{"compound": "VSSe", "system": "sheet, two layers, turned 180°, Se over Se", "method": "PBE+D3(BJ)", "cell length a [Å]": 3.222, "mean NN distance [Å]": 2.386, "thickness excluding van der Waals radii [Å]": 8.974, "centre-to-centre interlayer spacing [Å]": 5.910}
{"compound": "ScSbSeTe₂", "system": "sheet, bilayer, 180° twist, Te on top of Se", "method": "PBE+D3(BJ)", "remark": "doubtful", "conduction band minimum below the vacuum level [eV]": 5.60}
{"compound": "ordered NbAs₀.₅P₀.₅", "space_group": "Imm2", "method": "LDA", "remark": "doubtful: it includes the strain energy of another functional's geometry", "formation energy per atom [eV atom⁻¹]": -0.92}
{"compound": "Cu₂MnSnSe₂S₂", "space_group": "Fmm2", "system": "superlattice with a 1 + 1 repeat", "method": "rSCAN", "magnetization M [μB per atom]": 0.62}
{"compound": "Ge₂Sb₂S₅", "system": "sheet, 2L, parallel, top-layer S over bottom-layer Sb", "method": "LDA", "conduction band minimum below the vacuum level [eV]": 5.16}
{"compound": "TaMo", "space_group": "P4/mmm", "system": "3 + 3 superlattice", "method": "PBEsol", "average DOS within approximately ±0.4 eV of the Fermi level [states/eV per atom]": 0.652, "polarization-averaged intraband plasma energy [eV]": 6.878, "basal-plane Drude plasma energy ħω_p [eV]": 7.351, "free-carrier plasma energy in the c direction [eV]": 5.817, "directionally averaged resistivity–mean free path product [10⁻¹⁶ Ω m²]": 7.765, "basal-plane ρλ [10⁻¹⁶ Ω m²]": 6.803}
{"compound": "InS", "system": "sheet, two layers, parallel, S over In", "method": "PBE+D3(BJ)", "bilayer E_bind per unit area [J m-2]": 0.286}
{"compound": "cubic BaTiO3", "space_group": "Pm-3m", "observed": "volume 12.87 Å³/atom (diffraction)", "method": "SevenNet-l3i5 (machine-learned potential)", "mean atomic volume [Å^3/atom]": 13.1}
{"compound": "MoSSe", "system": "sheet, 2L, parallel, top-layer S over bottom-layer Se", "method": "PBE+D3(BJ)", "remark": "doubtful", "ionization potential (IP) [eV]": 4.58}
{"compound": "CdMgZn2Se2S2", "space_group": "Cmm2", "system": "1 + 1 superlattice", "method": "PBE", "theoretical density [g/cm³]": 4.230, "mean NN distance [Å]": 2.449, "cell length a [Å]": 8.081, "lattice parameter b [Å]": 8.166, "lattice constant c [Å]": 5.825, "mean Se–neighbor distance (4 nearest neighbors) [Å]": 2.545}
{"compound": "L10 NiPd", "space_group": "P4/mmm", "system": "1 + 1 superlattice", "method": "r2SCAN", "magnetization M [μB per atom]": 0.59}
{"compound": "molybdenum(IV) telluride", "system": "sheet, two monolayers stacked with a 180° twist, tellurium over hollow sites", "method": "rev-vdW-DF2", "cell length a [Å]": 3.535, "mean NN distance [Å]": 2.730, "thickness excluding van der Waals radii [Å]": 10.84, "centre-to-centre interlayer spacing [Å]": 7.216}